Computed values

We ran rev-vdW-DF2 on Ga2TeSe (space group P6_3mc) and found that its volume is 27.9 Å³ per atom.
We ran MACE-MPA-0 (machine-learned potential) on Al2ScBN4 (space group P3m1) and found that its volume is 10.4 Å³ per atom.
When Cu5Ni (space group C2/m) (ε_biax = -1% in the (001) plane) is calculated with DFT-PBEsol, the volume is 10.9 Å³ per atom.
When Mg4CBr4 (space group I4/mmm) is calculated with DFT-r2SCAN, the volume is 19.9 Å³ per atom.
In the lab, CoVSi (Pnma) shows a volume of 12.23 Å³/atom (293 K, diffraction). When CoVSi (space group F-43m) is calculated with DFT (LDA), the volume is 12.6 Å³ per atom.
We ran Stillinger-Weber (force field) on CdHgSe2 (space group P3m1) (-1.5% biaxial strain in the (11-20) plane) and found that its volume is 27.4 Å³ per atom.
We ran DFT-PBE on SnBrCl (space group P4/nmm) and found that its volume is 30.4 Å³ per atom.
In experiments on unstrained ZnTe (F-43m), the volume is 28.22 Å³/atom (diffraction). We ran DFT-PBE on ZnTe (space group F-43m) (-0.5% biaxial strain in the (001) plane) and found that its volume is 29.4 Å³ per atom.
In experiments on CaZrO3 (Pm-3m), the volume is 12.99 Å³/atom (diffraction). We ran DFT-r2SCAN on cubic calcium zirconium trioxide and found that its volume is 13.9 Å³ per atom.
We ran DFT (LDA) on Ta3ZrSi4 (space group Pmm2) (remark: doubtful: it relaxed to a cell whose proportions differ from the given one's by over 8%) and found that its volume is 15.7 Å³ per atom.
As measured, PbSe (Fm-3m) has a volume of 28.45 Å³/atom (120 K, diffraction). When zinc-blende lead monoselenide is calculated with DFT-r2SCAN, the volume is 40.1 Å³ per atom.
When unstrained YTaO4 (P2/c) is measured, the volume is 12.22 Å³/atom (diffraction). When M'-yttrium orthotantalate (uniaxial strain ε = +1.6% along [100]) is calculated with MACE-MPA-0+D3(BJ) (machine-learned potential), the volume is 12.5 Å³ per atom.
When CsBSe3 (P21/c) is measured, the volume is 28.56 Å³/atom (diffraction). When CsBSe3 (space group P2_1/c) is calculated with MACE-MPA-0+D3(BJ) (machine-learned potential), the volume is 28.2 Å³ per atom.
When Ti2MgBaO6 (space group Pmm2) is calculated with MACE-MPA-0+D3(BJ) (machine-learned potential), the volume is 13.2 Å³ per atom.
When Al7Sn (space group P4/mmm) is calculated with PET-OMat-S (machine-learned potential), the volume is 18.1 Å³ per atom.
We ran MACE-MPA-0 (machine-learned potential) on TaLi2SbO6 (space group R3) (3 GPa) and found that its volume is 10.6 Å³ per atom.
We ran DFT (LDA) on Ga3Al3N2P4 (space group Cm) (-1.6% biaxial strain in the (010) plane) and found that its volume is 16.2 Å³ per atom.
In experiments on ZnPd (P4/mmm), the volume is 14.06 Å³/atom (diffraction). When L10 ZnPd is calculated with DFT (LDA), the volume is 13.3 Å³ per atom.
We ran optB88-vdW on Pt2SSe3 (space group C2/m) (remark: doubtful: it relaxed to a cell whose proportions differ from the given one's by over 8%) and found that its volume is 21.6 Å³ per atom.
Experiment gives V2O5 (Pmmn) a volume of 12.65 Å³/atom (diffraction). We ran PET-MAD-S 1.6 (machine-learned potential) on V2O5 (space group Cmmm) and found that its volume is 11.3 Å³ per atom.
We ran MACE-MPA-0 (machine-learned potential) on TiTa2Si6 (space group C222) and found that its volume is 14.3 Å³ per atom.
When arsenopyrite-type cobalt diantimonide (uniaxial strain ε = -1.2% along [100]) is calculated with DFT-PBEsol, the volume is 19.5 Å³ per atom.
When Pt2SSe2Te (space group P3m1) is calculated with rev-vdW-DF2, the volume is 21.8 Å³ per atom.
We ran PET-OMAD-S (machine-learned potential) on TiHf3O8 (space group Immm) (ε_biax = +2.25% in the (001) plane) and found that its volume is 12.3 Å³ per atom.
We ran MACE-MPA-0 (machine-learned potential) on MgCo5O6 (space group P3m1) (at 8 GPa) and found that its volume is 11.8 Å³ per atom.
Measurements on Cr2O3 (R-3c) find a volume of 9.64 Å³/atom (diffraction). When chromium sesquioxide (space group R-3c) is calculated with DFT-r2SCAN, the volume is 9.7 Å³ per atom.
We ran MACE-MPA-0 (machine-learned potential) on Sn2ZrTiO6 (space group Pmm2) and found that its volume is 15.0 Å³ per atom.
Experiment gives unstrained AgCrO2 (R-3m) a volume of 11.90 Å³/atom (diffraction). When silver chromium dioxide (space group C2/m) (ε_biax = +1.5% in the (010) plane) is calculated with SevenNet-l3i5 (machine-learned potential), the volume is 12.8 Å³ per atom.
When Pb2STe (space group P4/nmm) (4.5 GPa) is calculated with DFT-r2SCAN, the volume is 28.6 Å³ per atom.
When PtSeTe (space group P3m1) (3 GPa) is calculated with rVV10, the volume is 22.9 Å³ per atom.
Experimentally, PtSb (P63/mmc) has a volume of 20.20 Å³/atom (diffraction). When NiAs-type PtSb (space group P6_3/mmc) is calculated with DFT-PBEsol, the volume is 20.6 Å³ per atom.
We ran DFT-PBEsol on AuCuO2 (space group R-3m) (4 GPa) (remark: doubtful) and found that its volume is 11.4 Å³ per atom.